First-principles data

monoclinic Y2Hf2N3(001) surface [C2/m, no. 12]
functional: r2SCAN
γ_surf: 1.80 J/m^2

orthorhombic La2Se3 [Pnma, no. 62]
functional: r2SCAN+rVV10
crystallographic density Dx: 6.11 g/cm3
energy above the convex hull of competing phases: -69 meV per atom
E_coh per atom: 5.67 eV per atom
experimental value: La2Se3 (I-43d): cohesive energy = 5.11 eV per atom (heats of formation); La2Se3 (cubic, I-43d): density = 6.15 g/cm³

triclinic Mg7Be15In2Te24 [P1, no. 1]
functional: r2SCAN
theoretical energy gap including spin-orbit interaction: 0.63 eV

rhombohedral Rb6OSeF2 [R-3, no. 148]
functional: r2SCAN
crystallographic density Dx: 3.10 g/cm3
energy above the convex hull of competing phases: 51 meV per atom
E_coh per atom: 2.95 eV per atom

triclinic MnSc5Nb6O24(010) surface [P-1, no. 2], on: anion
functional: r2SCAN
anion-site hydrogen adsorption energy ΔE_ads: -0.99 eV

tetragonal Pd4Sb(231) surface [I4/m, no. 87]
functional: r2SCAN
work function φ: 4.81 eV

rhombohedral Tl2SiF6 [R-3m, no. 166]
functional: r2SCAN
formation enthalpy: -2.87 eV per atom

Y4RhSe3 [I4/mmm]
functional: r2SCAN
modulus of elasticity in shear: 33 GPa
Young's modulus of elasticity: 84 GPa

orthorhombic Y3SiO5N [Cmc2_1, no. 36]
functional: r2SCAN
bulk modulus: 149 GPa

monoclinic Nb3O7(100) surface [P2_1/m, no. 11]
functional: r2SCAN+rVV10
work function φ: 4.18 eV

π-SmBO3(010) surface [C2/c, no. 15]
functional: r2SCAN
remark: 4f levels left out
ionisation energy: 6.19 eV

monoclinic Ba4SrH4(CN2)3 [C2/m, no. 12]
functional: HSE06
theoretical band gap: 3.97 eV

YInSe3 [Cmc21]
functional: r2SCAN+rVV10
theoretical direct band gap: 1.76 eV

Mg3BN3 [P63/mmc]
functional: r2SCAN+rVV10
atomic volume: 12.3 Å^3/atom
experimental value: volume = 12.46 Å³/atom (diffraction)

monoclinic HfB2O5 [C2/c, no. 15]
functional: HSE06
theoretical direct band gap: 6.59 eV

tetragonal LaMg2Ru3Si3 [P4/nmm, no. 129]
functional: r2SCAN
atomic volume: 18.5 Å^3/atom

Pd17Tl7 [P4/mmm], (101) surface
functional: r2SCAN
ΔE_ads of undissociated H2O at the r²SCAN level: -0.38 eV

monoclinic K5Au3Hf4O12 [C2/m, no. 12]
functional: r2SCAN
bulk modulus: 92 GPa

monoclinic Si3N4 [P2/m, no. 10]
functional: r2SCAN
crystallographic density Dx: 2.91 g/cm3
E_coh per atom: 5.91 eV per atom
experimental value: Si3N4 (hexagonal): cohesive energy = 5.93 eV per atom (atomization energy from thermochemical data at 298 K); Si3N4 (β, P63/m): density = 3190 kg/m³ (theoretical pore-free density)

orthorhombic TaGe2 [Fddd, no. 70]
functional: r2SCAN
formation enthalpy: -0.15 eV per atom

rhombohedral Ni2Ir11HgSn12Bi2 [R-3m, no. 166]
functional: r2SCAN
atomic volume: 20.1 Å^3/atom

orthorhombic HfTi2N2 [Immm, no. 71]
functional: r2SCAN
bulk modulus: 213 GPa

rhombohedral LaDyAl2O6 [R32, no. 155]
functional: HSE06
remark: 4f levels left out
theoretical band gap: 6.25 eV

HfNi3Cu2 [R3m], (11-20) surface, no spin
functional: r2SCAN
work function φ: 4.20 eV

hexagonal Al5C3N [P6_3mc, no. 186]
functional: HSE06
theoretical band gap: 1.62 eV
experimental value: Al5C3N (alloy, P63/mmc): band gap = 2.2 eV

tetragonal CdZn2As2 [P4_2/nmc, no. 137]
functional: the study of doping limits (r2SCAN, against HSE06's band edges)
lowest Fermi level attainable by p-type doping, referenced to the VBM: -0.18 eV
upper limit of the Fermi level under n-type doping, measured down from the CBM: 0.11 eV

cubic Sc3InO6 [Ia-3, no. 206]
functional: HSE06
theoretical direct band gap: 4.77 eV

orthorhombic PdTa12Mo11O48 [Fmm2, no. 42]
functional: r2SCAN+U
theoretical band gap: 0.90 eV

triclinic Ca17AuMo5ReO36 [P1, no. 1]
functional: r2SCAN
theoretical band gap: 1.47 eV

rhombohedral Pb2CdW6S14Cl14 [R-3, no. 148]
functional: HSE06+D3
atomic volume: 22.5 Å^3/atom

orthorhombic Ta3Ru12Ga10Ge [Cmmm, no. 65]
functional: r2SCAN
atomic volume: 14.1 Å^3/atom

orthorhombic MgNi8Zn11Ge4 [Imm2, no. 44]
functional: r2SCAN+rVV10
magnetic moment: 0.00 μ_B/atom